First-principles data

orthorhombic EuLiPSe4 [Ama2] | PBE0 | calculated electronic band gap 2.49 eV [lab value: band gap 2.0 eV]
LuCo3 [R-3m] | r2SCAN+rVV10 | total magnetic moment per atom 1.05 Bohr magnetons per atom
brannerite-type MgO6V2 [C2/m] | r2SCANh | calculated minimum direct band gap 3.96 eV
Fe2B2O5 [P-1] | revTPSS | average volume per atom 10.0 Å³ per atom
orthorhombic CaO3Zr [Pnma] | GGA-PBE | unit-cell parameter a 5.802 Å | cell length b 8.067 Å | unit-cell parameter c 5.615 Å [lab value: a = 4.02 Å (perovskite, pseudocubic cell, on the paper's own axes)]
SmAlO3 [Pnma] | GGA-PBE | unit-cell parameter a 5.360 Å | cell length b 7.542 Å | unit-cell parameter c 5.319 Å [lab value: a = 5.29, b = 7.474, c = 5.291 Å (diffraction, on the paper's own axes)]
PbFeO(BO3) [Pnma] | r2SCAN, Reuss's bound, as under hydrostatic pressure | B0 54 GPa
chalcopyrite ZnSiP2 [I-42d] | r2SCAN+D4 | C33 151 GPa | C44 78.5 GPa | C66 76.3 GPa
tetragonal BCo2 [I4/mcm] | revTPSS | local spin moment on Co 1.14 μB [lab value: ordered moment 0.76 μB (tetragonal I4/mcm, for Co, magnetization)]
tetragonal B3Cr5 [I4/mcm] | vdW-DF-cx | enthalpy of formation -0.45 eV/atom [lab value: formation enthalpy -248.9 kJ/mol (tetragonal, 298 K)]
hexagonal Ga3Ge2O10Pr3S3 [P-62c] | vdW-DF2 | enthalpy of formation -2.28 eV/atom
rhombohedral BeF4Li2 [R-3] | AM05 | unit-cell parameter a 13.428 Å | unit-cell parameter c 8.979 Å [lab value: a = 13.29, c = 8.91 Å (diffraction)]
fluorite CdF2 [Fm-3m] | AM05 | longitudinal acoustic velocity (vL) 4.72 km/s | vT 2.15 km/s | θD 297 K [lab value: longitudinal speed of sound 4.829 km/s (fluorite, 295 K, Hill average of single-crystal constants, ultrasonic pulse), transverse speed of sound 2.26 km/s (fluorite, 295 K, Hill average of single-crystal constants, ultrasonic pulse), Debye temperature 328 K]
SnGeS3 [P21/c] | GGA-PBE | calculated minimum direct band gap 1.71 eV [lab value: band gap 2.23 eV]
calcite CCaO3 [R-3c] | r2SCAN+D4 | C33 90.6 GPa | C44 36.8 GPa | C66 47.5 GPa [lab value: C33 80.1 GPa (calcite, single crystal, 298 K), C44 33.5 GPa (calcite), C66 46 GPa (Brillouin scattering)]
rock-salt BaS [Fm-3m], based on the r²SCAN-rVV10 crystal structure | RPA | enthalpy of formation -2.44 eV/atom [lab value: formation enthalpy -111.2 kcal/mol, or -2.411 eV/atom (291 K)]
B1 BrRb, based on the r²SCAN-rVV10 crystal structure | DD-RSH-CAM with spin-orbit coupling | calculated electronic band gap 7.63 eV [lab value: band gap 7.2 eV]
rock-salt ClRb [Fm-3m], based on the r²SCAN-rVV10 crystal structure | G0W0@r2SCAN, plus r2SCAN's shift by spin-orbit coupling | calculated minimum direct band gap 8.28 eV [lab value: band gap 8.2 eV (NaCl type)]
ScAu [Pm-3m] | GGA-PBEsol | unit-cell parameter a 3.356 Å [lab value: a = 3.369 Å (experimental lattice constant quoted from earlier work)]
rutile F2Fe [P4_2/mnm] | BEEF-vdW (remark: in its own antiferromagnetic order) | total magnetic moment per atom 0.00 Bohr magnetons per atom [lab value: F2Fe (amorphous): saturation moment per atom 1.3 μB (film, approximate; saturated at high field, below 21 K, magnetization)]
Pb2Nb2O3(SeO3)4 [C2/c] | r2SCAN0 | average volume per atom 15.5 Å³ per atom [lab value: volume 15.45 Å³/atom (293 K, diffraction)]
monoclinic AsKSe2 [Cc] | MS2 | calculated minimum direct band gap 2.01 eV
monoclinic AlO8Te2V [P2_1/c] | LAK | average volume per atom 13.4 Å³ per atom [lab value: volume 13.05 Å³/atom (298 K, diffraction)]
alpha-Ti [P6_3/mmc] | rev-vdW-DF2 | unit-cell parameter a 2.913 Å | unit-cell parameter c 4.612 Å [lab value: a = 2.95, c = 4.72 Å (α, hcp, phase stable below 880 C)]
antifluorite Rb2S [Fm-3m] | r²SCAN | enthalpy of formation -1.21 eV/atom [lab value: formation enthalpy -365 kJ/mol (298 K)]
MgS [F-43m] | LAK | enthalpy of formation -1.67 eV/atom [lab value: MgS (rock salt, Fm-3m): formation enthalpy -1.79 eV/atom]
distorted-rutile NbO2 [I4_1/a] | r2SCAN+D4 | unit-cell parameter a 13.700 Å | unit-cell parameter c 5.982 Å [lab value: a = 13.7, c = 5.99 Å (powder neutron diffraction)]
monoclinic CdP4 [P2_1/c] | GGA-PBE | enthalpy of formation -0.10 eV/atom
defect chalcopyrite CdGa2S4, r2SCAN-optimized structure | LC-ωPBE | calculated electronic band gap 8.27 eV [lab value: band gap 3.44 eV (298 K, direct; nature of gap disputed, absorption)]
orthorhombic O3ScSm [Pnma] | r2SCAN+D3 | enthalpy of formation -3.88 eV/atom
geikielite (MgTiO3) [R-3] | BLYP | enthalpy of formation -3.12 eV/atom [lab value: formation enthalpy -375.8 kcal/mol (geikielite)]
rock-salt HfN | SCAN | unit-cell parameter a 4.507 Å [lab value: a = 4.518 Å (fcc)]